Calculated properties

Compound & Space group & Method & Result & experimental value \\
\hline
BaIr₂Ga₂ & Fddd & r²SCAN & modulus of rigidity 35 GPa; Young modulus 94 GPa & - \\
LiGe₂N₃ & Cmc2₁ & HSE06 & calculated smallest valence-to-conduction band separation at the same k-point 4.16 eV & band gap 3.9 eV (powder, diffuse reflectance) \\